crystal & symmetry & method & remark & total magnetic moment per atom [μB/atom] & observed \\
\hline
tin monoxide & Pbca & PBE & - & 0.00 & - \\
AuSb₂U & P4/nmm & r2SCAN & the magnetic order is undecided & 0.66 & saturation moment per atom = 0.2 μB (1.9 K, spontaneous magnetization) \\
ClIZr & P2₁/m & r2SCAN+rVV10 & - & 0.00 & - \\
As₂Ga₂GeLi₄ & I-4m2 & r2SCAN & - & 0.00 & - \\
NaF & Pm-3m & r2SCAN & - & 0.00 & - \\
LaOs3BeB & P63/mmc & r2SCAN & - & 0.00 & - \\
CaO₅Ti₂ & C2/m & PBEsol & - & 0.00 & - \\
Al₂O₅Si & P-1 & r2SCAN & - & 0.00 & - \\
lithium orthotellurate & R-3 & PBE & - & 0.00 & - \\
BeMnO2 & I-42d & PBE+U & - & 0.00 & - \\
LaThAl2 & I-4m2 & r2SCAN & the magnetic order is undecided & 0.00 & - \\
MoOs5Si4 & P4mm & r2SCAN & - & 0.00 & - \\